Calculated properties

Task: estimate the DFT (PBE) result for eskolaite (chromium sesquioxide) (under an applied pressure of 10 GPa).
Answer: volume 9 Å³/atom
As measured, Cr2O3 (R-3c) at ambient pressure has a volume of 9.65 Å³/atom (diffraction).

Q: What does DFT (PBEsol) give for GeSi2O6 (C222) (uniaxially strained by +1.5% along [010])?
A: The volume is 15 Å³/atom.

Q: What does MACE-MPA-0 (machine-learned potential) give for Mg5Zn3S8 (R3m) (at 5 GPa)?
A: The volume is 17 Å³/atom.

Task: estimate the DFT (r2SCAN) result for Ta2VC3 (P-3m1).
Answer: volume 10 Å³/atom

Q: What does CHGNet 0.3.0 (machine-learned potential) give for WZrSi2O8 (Pm)?
A: The volume is 10 Å³/atom.

Task: estimate the PET-MAD-S 1.6 (machine-learned potential) result for Hf2CN (P4/mmm) ((100) biaxial strain, ε = +2%).
Answer: volume 12 Å³/atom

Task: estimate the MACE-MPA-0 (machine-learned potential) result for HfTi2MoO8 (Imm2).
Answer: volume 12 Å³/atom

Task: estimate the DFT (r2SCAN) result for ScBiAl2O6 (R3) (+1% biaxial strain in the (0001) plane).
Answer: volume 11 Å³/atom

Q: What does r²SCAN+rVV10 give for WMo3SeTe7 (P3m1) ((0001) biaxial strain, ε = +1.5%)?
A: The volume is 26 Å³/atom.

Q: What does PET-OMAD-S (machine-learned potential) give for BaSrSi4 (I-4m2)?
A: The volume is 23 Å³/atom.

Q: What does DFT (PBEsol) give for TiNi2In (Fm-3m)?
A: The volume is 14 Å³/atom.

Task: estimate the DFT (LDA) result for ZrSnSe4 (C2/m).
Answer: volume 24 Å³/atom